DFT results

Calculations on AlAuS2 [C2/c] with r²SCAN yield a conduction-band effective mass of 0.28 m_0.
With r2SCAN+rVV10, we obtain for ZnAs2 [I4122] an average volume per atom of 21.1 Å3/atom. In experiments on ZnAs2 (P21/c), the volume is 23.29 Å³/atom (diffraction).
With MACE-MPA-0 (machine-learned potential), we obtain for AlZnPdRh [P4mm] (at 12 GPa) (remark: without LO-TO splitting) an ω_max(Γ) of 339 cm-1.
Calculations on NaLaOS [P4/nmm] with r²SCAN (remark: doubtful) yield a mh* (harmonic average over directions) of 0.851 m_0.
Calculations on CaSb2S4 [R-3m] with SevenNet-l3i5+D3(BJ) (machine-learned potential) yield an elastic stiffness c44 of 31.46 GPa and a νH of 0.284.
With GGA-PBEsol, we obtain for Ge2N2O [Cmc21] a mean electronic dielectric constant ε∞ of 4.159 and a long-wavelength index of refraction (isotropic average) of 2.039. As measured, Ge2N2O (phase not stated) has a refractive index of 1.8 (film, GeO2 layer nitrided by long ammonia anneal).
With HISS, we obtain for Zn3Au2Pt [P4/mmm] a lowest zone-centre optic mode frequency (negative when imaginary) of 47.86 cm-1.
With PET-MAD-S 1.6 (machine-learned potential), we obtain for Tl3CuP2Te2 [P-4m2] a bulk modulus K of 50 GPa.
With GGA-PBEsol, we obtain for NbTaAsP [Pc] (+1.5% equibiaxial strain in (010), other strain components zero) a lowest zone-centre optic mode frequency (negative when imaginary) of 113.6 cm-1.
With MACE-MPA-0 (machine-learned potential), we obtain for CdSn2Pb3Te6 [C2/m] a lowest zone-centre optic mode frequency (negative when imaginary) of 21.91 cm-1.
With PET-OMat-S (machine-learned potential), we obtain for ScY5Se3S3 [Cm] an average volume per atom of 22.2 Å3/atom.
Calculations on GaAlZnO4 [Imma] with r2SCAN+D4 yield a highest Γ-point phonon frequency of the simulation cell of 749.2 cm-1 and an energy relative to the composition-weighted average of ZnGa2O4 and ZnAl2O4 in their Fd-3m forms of 7.521 meV atom⁻¹.
With r2SCAN+rVV10, we obtain for NiRhYLa [Amm2] an average volume per atom of 21.5 Å3/atom.
Calculations on CoAl4 [R-3m] with GGA-PBEsol yield a vt (polycrystal) of 3.737 km/s and a Debye temperature from elastic constants of 508.8 K.
Calculations on FrInTe2 [P63/mmc] (on the lattice of FrLuTe2) with r²SCAN (remark: without LO-TO splitting) yield an ω_max(Γ) of 157 cm-1.
With PET-OMat-S (machine-learned potential), we obtain for Al2GaAs3 [C2221] a bulk modulus K of 64 GPa.
With SevenNet-0 (machine-learned potential), we obtain for Zn4CdMgTe6 [P3m1] an average volume per atom of 31.4 Å3/atom.
Calculations on MnPd2In [Fm-3m] with rVV10+SOC yield a density of states within about 0.2 eV of the Fermi energy of 0.497 states/eV per atom, a maximum atom-resolved spin moment of 3.815 Bohr magnetons and a largest absolute orbital contribution to an atom's magnetic moment of 0.016 Bohr magnetons. In the lab, it shows an ordered moment of 4.3 μB (powder, for Mn, neutron diffraction).
Calculations on Pd4S [P-421c] (+3.6% uniaxial strain along [100]) with GGA-PBEsol yield an average volume per atom of 14.6 Å3/atom.
With LDA, we obtain for ScSeCl [Pmmn] an average volume per atom of 23.2 Å3/atom.
With r²SCAN, we obtain for Al3PAsSb [Cm] a mh* (harmonic average over directions) of 0.261 m_0.
Calculations on MnTaTe4 [P2/m] with HSE06 (remark: doubtful: it includes the strain energy of another functional's geometry) yield a formation energy of -0.37 eV atom⁻¹.
With PET-OMat-S (machine-learned potential), we obtain for Ti5Ta [Cmmm] (remark: without LO-TO splitting) an ω_max(Γ) of 213 cm-1.
With LDA, we obtain for FeSi [Pm-3m] (+1% biaxial strain in the (001) plane) an average volume per atom of 10.1 Å3/atom.